Formula  Space group  Case  Theory  Atomic volume [Å^3/atom]  experiment
Bi3CoO6  P1  -  PBE+U  15  -
WMoN2  P-6m2  -  PET-OMAD-S (machine-learned potential)  10  -
hexagonal perovskite RbNiCl3  -  biaxially strained by -1.5% in the (0001) plane  r2SCAN meta-GGA  24  unstrained RbNiCl3 (P63/mmc): volume 24.74 Å³/atom (diffraction)
Mo1 Si4 Zr1  P2, no. 3  -  DFT-LDA  14  -
ZrSi  Cmmm  -  DFT-LDA  17  ZrSi (Cmcm): volume 17.49 Å³/atom (diffraction)
ZnO  P42/mmc  -  MACE-MPA-0 (machine-learned potential)  12  ZnO (P63mc): volume 11.90 Å³/atom (293 K, diffraction)
defect chalcopyrite CdGa2Se4  I-4, no. 82  biaxially strained by +1.5% in the (110) plane  r2SCAN meta-GGA  27  unstrained CdGa2Se4 (I-4): volume 25.28 Å³/atom (diffraction)
Nb3 P4 Ta1  C2, no. 5  -  WC  16  -
Ruddlesden-Popper Sr2ZrO4  -  under uniaxial strain of +1% in the [110] direction  rigid-ion Morse (force field)  16  -
Ag1 Nd1 Ni6 O8  R-3, no. 148  -  PBE+U  12  -
C3 Ge2 Si4 Sn1  P3m1, no. 156  pressure: 10 GPa  PET-MAD-S 1.6 (machine-learned potential)  14  -
C2 Nb1 Si1  P3m1, no. 156  biaxially strained by +1% in the (0001) plane  DFT (PBEsol)  12  -
Ni7 Pt1 Si4  P-3m1, no. 164  pressure: 5 GPa  DFT (PBE)  11  -
trigonal Te  P3221, no. 154  -  DFT (PBEsol)  32  volume 33.99 Å³/atom (diffraction)
γ-CuTi-type TiAg  -  biaxially strained by +0.8% in the (110) plane  DFT (PBE)  18  unstrained TiAg (P4/mmm): volume 17.17 Å³/atom (diffraction)
As1 Br1 Ni2  P-4m2, no. 115  under uniaxial strain of +3.6% in the [100] direction  AM05+U  18  -
IrPtCu9Al  Imm2  -3% biaxial strain in the (001) plane  DFT-LDA  12  -
Co3 Ni1 Si4  R3, no. 146  -  GFN1-xTB (tight binding)  12  -
rock salt AgCl  -  biaxially strained by +0.8% in the (111) plane  GFN1-xTB (tight binding)  22  unstrained AgCl (Fm-3m): volume 21.33 Å³/atom (diffraction)
Ge1 Si1 Sn2  Pmm2, no. 25  -  PET-OMAD-S (machine-learned potential)  28  -
O3 Sc2  R-3m, no. 166  -  PET-OMAD-S (machine-learned potential)  19  O3 Sc2 (Ia-3): volume 11.96 Å³/atom (diffraction)
Cu1 In1 O2  R3m, no. 160  -  PET-OMAD-S (machine-learned potential)  13  Cu1 In1 O2 (R-3m): volume 13.60 Å³/atom (diffraction)
C2 Si1  P-3m1, no. 164  biaxially strained by -1% in the (0001) plane  DFT (PBEsol)  9  -
BAlNSb  R3m  at 4 GPa  PET-OMat-S (machine-learned potential)  13  -